Calculated properties

With DFT (LDA), we obtain for GaB2N2P (P3m1, #156) (lattice fixed to that of AlB2N2P) an effective mass of electrons of 0.40 m_e.
In experiments on Ag3Sn (Pmmn), the density is 9.83 g/cm³ (aged filings). With DFT-PBEsol, we obtain for Ag3Sn (Pm-3m) a crystal density of 10.11 g/cm^3, a nearest-neighbor distance averaged over all atoms of 2.950 angstrom, a unit-cell parameter a of 4.172 angstrom and an average of the 12 shortest interatomic distances from the Sn site of 2.950 angstrom.
Calculations on dibarium nitride (Ba2N) (R-3m, #166) with PBEsol+D3(BJ) (remark: doubtful: it includes the strain energy of another functional's geometry) yield a ΔEf of -0.58 eV/atom.
Measurements on unstrained GeO2 (rutile, P42/mnm) find a band gap of 4.6 eV (single crystal, spectroscopic ellipsometry). With GW (G0W0@PBE), we obtain for rutile germanium dioxide ((001)-plane biaxial strain: +1%) a computed band gap Eg of 3.57 eV.
With DFT-PBEsol, we obtain for B2 cobalt aluminide (Pm-3m, #221) a DOS within ~0.2 eV of EF of 0.402 states/eV per atom, a Drude plasma energy ħω_p averaged over directions of 4.037 eV and a ρ × λ (directional average) of 16.84 10⁻¹⁶ Ω m².
Experiment gives unstrained K2S (Fm-3m) a volume of 33.65 Å³/atom (diffraction). With DFT-PBE, we obtain for potassium sulfide (K2S) (Fm-3m, #225) (ε_[111] = +3%, uniaxial) a V/N of 35.2 Å3/atom.
Calculations on Nb2W3 (R-3m, #166) with DFT (r2SCAN) yield a bulk modulus of 256 GPa.
With DFT-PBEsol, we obtain for ZnCdSe2 (P-4m2, #115) a V/N of 25.2 Å3/atom.
Calculations on Be5Co (F-43m) with PET-OMAD-S (machine-learned potential) (remark: without LO-TO splitting) yield a top zone-centre optical mode of 1004 cm-1.
With rev-vdW-DF2, we obtain for tetragonal LaC2 (I4/mmm) a DOS within ~0.2 eV of EF of 0.338 states/eV per atom and an average electron speed at the Fermi level of 7.272 10⁵ m/s.
When Ge (Fd-3m) at ambient pressure is measured, the Young's modulus is 138 GPa. When Ge (cubic, Fd-3m) at ambient pressure is measured, the C11 is 128.9 GPa (single crystal) and the C12 is 48 GPa (single crystal, 298 K). When Ge (diamond cubic, Fd-3m) at ambient pressure is measured, the Poisson's ratio is 0.278 (125 to 375 K). When Ge (diamond structure, Fd-3m) at ambient pressure is measured, the C44 is 67.1 GPa. When Ge (diamond, Fd-3m) at ambient pressure is measured, the shear modulus is 56.6 GPa (isotropic polycrystal average). Calculations on diamond-cubic germanium (Fd-3m, #227) (at a pressure of 1 GPa) with DFT-PBEsol yield a GH of 49.32 GPa, an aggregate Young's modulus Y (VRH) of 120.7 GPa, a C11 of 120.7 GPa, a C12 of 48.73 GPa, a C44 of 60.93 GPa and a Hill-averaged Poisson ratio of 0.223.
With PET-OMAD-S (machine-learned potential), we obtain for barium monosilicide (BaSi) (Cmcm, #63) (remark: without LO-TO splitting) a top zone-centre optical mode of 352 cm-1.
In the lab, TaC (Fm-3m) shows a volume of 11.04 Å³/atom (diffraction). With DFT-PBE, we obtain for rock-salt tantalum carbide (Fm-3m, #225) a V/N of 11.2 Å3/atom.
When unstrained TiO2 (anatase, I41/amd) is measured, the hole mass is 0.8 m_e. Calculations on anatase titanium dioxide ((001)-plane biaxial strain: +2%) with DFT-PBE yield a directionally averaged hole effective mass (harmonic mean) of 1.457 m_e, an E_strained − E_unstrained of 7.455 meV atom⁻¹ and a mean in-plane stress σ∥ (positive = tensile) of 5.363 GPa.
Calculations on ZnMgSe2 (P-4m2, #115) with PET-MAD-S 1.6 (machine-learned potential) yield a GH of 22.64 GPa, an aggregate Young's modulus Y (VRH) of 59.56 GPa, a C11 of 90.85 GPa, a C12 of 25.11 GPa, a C13 of 44.45 GPa and a C33 of 74.39 GPa.
In experiments on SiC (hexagonal, P63mc), the Young's modulus is 400 GPa. In experiments on SiC (phase not stated), the Poisson's ratio is 0.19 (ceramic, sintered), the longitudinal speed of sound is 11.99 km/s (ceramic, armour-grade tile, density 3.152 g/cm3, ultrasonic) and the transverse speed of sound is 7485 m/s, or 7.485 km/s (ceramic). In experiments on SiC (α, P63mc), the shear modulus is 177 GPa (ceramic, sintered). Calculations on SiC (Imm2) with DFT-PBEsol yield a GH of 130.7 GPa, an aggregate Young's modulus Y (VRH) of 319.4 GPa, a Hill-averaged Poisson ratio of 0.222, a longitudinal acoustic velocity (polycrystalline average) of 11.11 km s⁻¹ and a polycrystalline shear wave velocity of 6.645 km s⁻¹.
Measurements on unstrained Ta2Si (I4/mcm) find a resistivity of 124 μΩ cm (293 K). Calculations on ditantalum silicide (Ta2Si) (I4/mcm, #140) ((110)-plane biaxial strain: +3%) with DFT (r2SCAN) yield a ρ(300 K) of 45.8 μΩ·cm.
Calculations on ZnMgO2 (P-4m2, #115) ((100)-plane biaxial strain: -2%) with DFT-PBEsol yield an effective mass of electrons of 0.27 m_e.
Calculations on α-GeTe (R3m) (-2% biaxial strain in the (0001) plane) with DFT-PBE yield an E_strained − E_unstrained of 6.341 meV atom⁻¹ and a mean in-plane stress σ∥ (positive = tensile) of -1.827 GPa.
With rSCAN, we obtain for LiSbTe2 (R-3m, #166) an effective mass of electrons of 0.17 m_e.
Calculations on zinc-blende cadmium sulfide (F-43m, #216) (ε_[111] = +1.2%, uniaxial) with PET-OMat-S+D3(BJ) (machine-learned potential) yield an E_strained − E_unstrained of 0.791 meV atom⁻¹ and an applied uniaxial stress (σ > 0 for tension) of 0.831 GPa.
With PBE+D3(BJ), we obtain for bcc tin (Im-3m, #229) a DOS within ~0.2 eV of EF of 0.574 states/eV per atom, an average electron speed at the Fermi level of 14.91 10⁵ m/s, a Drude plasma energy ħω_p averaged over directions of 11.62 eV, a ρ × λ (directional average) of 5.689 10⁻¹⁶ Ω m² and a total energy relative to the beta-tin structure of 26.03 meV atom⁻¹.
Experimentally, ReO3 (Pm-3m) at ambient pressure has a volume of 13.02 Å³/atom (diffraction). With rev-vdW-DF2, we obtain for cubic rhenium trioxide (Pm-3m, #221) (at a pressure of 10 GPa) a V/N of 13.1 Å3/atom.
With DFT-PBEsol, we obtain for rhombohedral Sb (R-3m) (-1% biaxial strain in the (0001) plane) an intraband plasma energy for polarisation parallel to the c axis of 1.953 eV, an E_strained − E_unstrained of 1.961 meV atom⁻¹ and a mean in-plane stress σ∥ (positive = tensile) of -0.990 GPa.
Calculations on Al2GaScN4 (I-4, #82) with PET-OMat-S (machine-learned potential) yield a ΔEf of -1.21 eV/atom.
Calculations on Al2GaPAs2 (P3m1, #156) with PBEsol+D3(BJ) yield an effective mass of electrons of 0.33 m_e.
With DFT-PBEsol, we obtain for CuSn2 (P-3m1, #164) a crystal density of 7.802 g/cm^3, a nearest-neighbor distance averaged over all atoms of 2.664 angstrom, a unit-cell parameter a of 3.565 angstrom, a lattice parameter c of 5.821 angstrom and an average of the 12 shortest interatomic distances from the Sn site of 3.246 angstrom.
With WC, we obtain for Hf2ZrTiN4 (P4mm) (remark: doubtful: it includes the strain energy of another functional's geometry) a ΔEf of -2.15 eV/atom.
Calculations on Hg2MgTe3 (I-4m2, #119) with PET-OMAD-S (machine-learned potential) yield a C44 of 11.54 GPa, a Hill-averaged Poisson ratio of 0.396, a longitudinal acoustic velocity (polycrystalline average) of 2.688 km s⁻¹, a polycrystalline shear wave velocity of 1.115 km s⁻¹ and a θD from the mean sound velocity of 115.8 K.
With DFT (LDA), we obtain for Al2PAs (I-42d, #122) a V/N of 21.2 Å3/atom.
When CdF2 (Fm-3m) is measured, the band gap is 8.0 eV (cubic fluorite). With GW (G0W0@PBEsol), we obtain for fluorite cadmium fluoride (Fm-3m, #225) a computed band gap Eg of 5.44 eV.
With PET-MAD-S 1.6 (machine-learned potential), we obtain for GaAlScN3 (P3m1, #156) a C44 of 125.3 GPa, a Hill-averaged Poisson ratio of 0.239, a longitudinal acoustic velocity (polycrystalline average) of 9.078 km s⁻¹, a polycrystalline shear wave velocity of 5.316 km s⁻¹ and a θD from the mean sound velocity of 824.9 K.